Calculated properties

Calculations on In₃NPAs [#8] (+1.6% uniaxial strain along [001]) with TPSS yield a volume of 23 Å³/atom. With DFT (PBE), we obtain for LiCdCoF₆ [#163] (spins ferromagnetic) a volume of 12 Å³/atom. With DFT (PBEsol), we obtain for Nb₂CN [#59] a volume of 11 Å³/atom. Calculations on zinc-blende ZnS with WC yield a volume of 19 Å³/atom. When ZnS (F-43m) is measured, the volume is 19.84 Å³/atom (diffraction).